Calculated properties

With r²SCAN+D3(BJ)-ATM, we obtain for aluminium (space group Cmcm, no. 63) a V/N of 17.0 Å³/atom. Experiment gives Al (Fm-3m) a volume of 16.60 Å³/atom (diffraction).

With PBEsol, we obtain for W3Mo3Al2 (space group R32) a V/N of 15.0 Å³/atom.

With r²SCAN, we obtain for Hf₃SiC (space group Pm3̄m, no. 221) a V/N of 17.2 Å³/atom.

With PBEsol, we obtain for GeBiF₅ (space group C2/c, no. 15) a V/N of 19.4 Å³/atom.

Calculations on IrZrGe (space group P6̄m2, no. 187) with HISS+SOC yield a V/N of 16.4 Å³/atom.

With r²SCAN, we obtain for Al₄PAs₂Sb (space group I4̄2m, no. 121) (+3% uniaxial strain along [100]) a V/N of 24.0 Å³/atom.

Calculations on RbCN (space group Pmmn, no. 59) with r²SCAN yield a V/N of 26.3 Å³/atom.

Calculations on Au₂CoSc₃ (space group P4/mmm, no. 123) with PBEsol yield a V/N of 17.5 Å³/atom.

With r²SCAN+D3(BJ), we obtain for elemental fluorine (space group R3̄m, no. 166) (at 4.5 GPa) (remark: doubtful) a V/N of 11.2 Å³/atom.

Calculations on Ga₂Sc (space group Cmcm, no. 63) with LDA yield a V/N of 17.2 Å³/atom. As measured, Ga2Sc (Imma) has a volume of 18.06 Å³/atom (diffraction).

With PBEsol, we obtain for AcKPH (space group P4/nmm, no. 129) a V/N of 22.3 Å³/atom.

With r²SCAN, we obtain for zircon lutetium vanadate (+1% uniaxial strain along [110]) a V/N of 12.8 Å³/atom. In the lab, unstrained LuVO4 (I41/amd) shows a volume of 12.80 Å³/atom (298 K, diffraction).

Calculations on Ni₂CuMo (space group I4/mmm, no. 139) with PBEsol yield a V/N of 11.8 Å³/atom.

With rSCAN, we obtain for Al₃AgTi₂ (space group P3m1, no. 156) a V/N of 16.7 Å³/atom.

With SevenNet-0 (machine-learned potential), we obtain for KCsS₂ (space group Imm2, no. 44) a V/N of 40.5 Å³/atom.

With ωB97X, we obtain for HfOTe (space group P4/nmm, no. 129) a V/N of 20.4 Å³/atom.

Calculations on ZnHgCd₂TeSe₂S (space group Pm, no. 6) with SevenNet-l3i5 (machine-learned potential) yield a V/N of 28.9 Å³/atom.

Calculations on CdHg3S2Te2 (space group Amm2) with PBEsol yield a V/N of 29.6 Å³/atom.

With LDA, we obtain for In3GaP2Sb2 (space group Cm) a V/N of 27.6 Å³/atom.

Calculations on In2SiGeO6 (space group P31m) with PBEsol yield a V/N of 14.1 Å³/atom.

Calculations on PbHfAlNaO₆ (space group R3, no. 146) with r²SCAN+rVV10 yield a V/N of 11.7 Å³/atom.

Calculations on wolframite-type nickel(II) molybdate (+1.2% uniaxial strain along [100]) with PBEsol (remark: not the ground state) yield a V/N of 10.3 Å³/atom.

With HSE06, we obtain for 2H-gold (-1% uniaxial strain along [11-20]) a V/N of 17.7 Å³/atom. Experimentally, unstrained Au (P63/mmc) has a volume of 17.77 Å³/atom (diffraction).

With PET-OMAD-S (machine-learned potential), we obtain for HgGe2Sn2Te5 (space group Imm2) a V/N of 28.0 Å³/atom.

Calculations on La₂P (space group Pnnm, no. 58) with WC yield a V/N of 31.7 Å³/atom.

Calculations on CoLuPO (space group P4/nmm, no. 129) (+1.5% biaxial strain in the (001) plane) with r²SCAN+rVV10 yield a V/N of 13.8 Å³/atom.

With PET-OMAD-S (machine-learned potential), we obtain for Al₂SrC₂ (space group P3̄m1, no. 164) a V/N of 13.9 Å³/atom.

With PBEsol, we obtain for TaTiSi₂ (space group P2/m, no. 10) a V/N of 15.1 Å³/atom.

With r²SCAN+D3(BJ)-ATM, we obtain for Cs₂PoBrCl₅ (space group I4mm, no. 107) (+3% biaxial strain in the (100) plane) a V/N of 34.9 Å³/atom.

Calculations on tungsten diarsenide (space group C2/m, no. 12) with HSE06 yield a V/N of 16.7 Å³/atom.

Calculations on Lu₃AsS₂ (space group P3̄m1, no. 164) with rev-vdW-DF2 yield a V/N of 20.2 Å³/atom.

With r²SCAN, we obtain for SnSiO4 (space group Pmn21) a V/N of 9.9 Å³/atom.